According to rVV10, C2H8MgN2O4Te2 (P21/c) (at 8 GPa) has a mean electron effective mass of 1.77 m_e.

Experiment gives C51H33Cl3O4S4 (P1) a = 8.976, b = 9.301, c = 13.594 Å (single crystal, 150 K, single-crystal X-ray diffraction, on the paper's own axes). According to HSE06+D3, C$_{51}$H$_{33}$Cl$_{3}$O$_{4}$S$_{4}$ (#1) has a lattice constant a of 8.931 Å, a lattice constant b of 9.294 Å, a lattice constant c of 13.49 Å, a density of 1.520 g/cm³, a mean distance to the nearest neighbour of 1.201 Å and a shortest distance from C to its first shell of neighbours of 1.081 Å.

At the SevenNet-0 (machine-learned potential) level, ordered Mg$_{0.5}$Zn$_{0.25}$Cd$_{0.25}$O (#1) (P1 atomic arrangement) shows a bulk modulus of 147 GPa.

According to r2SCAN meta-GGA, PdNi$_{2}$InSb (#156) (biaxial ε$_{∥}$ = +3%, (0001) plane) has a density of states within about 0.2 eV of the Fermi level of 0.527 states/eV per atom, an energy relative to the unstrained cell of 24.88 meV/atom and a mean in-plane stress, positive in tension of 7.716 GPa.

According to DFT (PBEsol), MnCo2Ga3 (P4/mmm) has a density of 8.905 g/cm³, a mean distance to the nearest neighbour of 2.477 Å, a lattice constant a of 2.773 Å, a lattice constant c of 9.259 Å and a mean distance from the Ga site to its first shell of neighbours of 2.630 Å.

At the BEEF-vdW level, UCuSb$_{2}$ (#129) shows a volume of 23 Å³/atom.

Measurements on CdTiO3 (Pnma) find a band gap of 2.8 eV (powder, diffuse reflectance). At the GW (G0W0 from PBE) level, orthorhombic perovskite CdTiO$_{3}$ (#62) shows a computed smallest direct gap of 3.668 eV and a median energy of the optical transitions of 6.895 eV.

According to MACE-MPA-0 (machine-learned potential), Ta$_{3}$Ag$_{2}$ (#139) has an elastic constant C44 of 67.80 GPa, a Poisson's ratio (Hill average) of 0.354, a longitudinal speed of sound in a polycrystal of 3.490 km/s, a transverse speed of sound in a polycrystal of 1.659 km/s and an elastic Debye temperature of 212.2 K.

According to DFT (PBEsol), Pd$_{4}$Cu$_{3}$Sn$_{2}$ (#12) ((100) plane strained biaxially by +2%, remaining dimensions unchanged) has a density of states within about 0.2 eV of the Fermi level of 0.295 states/eV per atom, an energy relative to the unstrained cell of 12.55 meV/atom and a mean in-plane stress, positive in tension of 6.493 GPa.

According to DD-r2SCANH, C26H26S2 (P-1) (at 2 GPa) has a computed band gap of 3.7 eV.

At the DFT (PBEsol) level, Y3CoAl3Si2 (P-62m) (+1.5% shear strain between [0001] and [1-100]) shows a density of states within about 0.2 eV of the Fermi level of 0.274 states/eV per atom, an energy relative to the unstrained cell of 1.377 meV/atom and a shear stress of 1.608 GPa.

According to HSE06 hybrid DFT, ordered AlP$_{0.2}$Sb$_{0.8}$ (#82) (at p = 1.5 GPa) has a computed band gap of 1.7 eV.

According to optB88-vdW, GaAlAs2 (R3m) has a mean electron effective mass of 0.07 m_e.

According to DFT (PBEsol), InAl3P4 (Amm2) has a volume of 22 Å³/atom.

According to optB88-vdW, LaRuPb (#129) (remark: doubtful: it includes the strain energy of another functional's geometry) has a formation energy of -0.3 eV/atom.

At the r2SCAN meta-GGA level, AgAlGeS4 (C2) shows a formation energy of -0.6 eV/atom.

According to HSE06 hybrid DFT, ordered Cd$_{0.5}$Zn$_{0.5}$O (#122) has a computed smallest direct gap of 1.439 eV.

According to MACE-MPA-0 (machine-learned potential), ZrMoSn$_{2}$S$_{8}$ (#12) has a formation energy of -0.7 eV/atom.

At the DFT-LDA level, Fe$_{3}$Al$_{5}$ (#123) shows a volume of 12 Å³/atom.

According to PBEsol+DMFT, hexagonal MnFeGe has a largest lasting moment of a d shell in the paramagnet of 3.174 μB and a largest instantaneous moment of a d shell of 3.408 μB.

According to r2SCAN meta-GGA, TiNi$_{3}$ (#194) has a volume of 11 Å³/atom.

In the lab, C12H12N2Te2 (P-1) shows a volume of 11.63 Å³/atom (93 K, diffraction). According to r2SCAN+D3(BJ), C$_{12}$H$_{12}$N$_{2}$Te$_{2}$ (#2) has a volume of 11 Å³/atom.

Measurements on AgGaSe2 (I-42d) find a volume of 24.26 Å³/atom (diffraction). According to rSCAN, chalcopyrite AgGaSe$_{2}$ has a volume of 25 Å³/atom.

According to sX-LDA, Cd$_{3}$Be$_{5}$S$_{4}$Se$_{4}$ (#156) (at p = 16 GPa) has a computed band gap of 0.9 eV.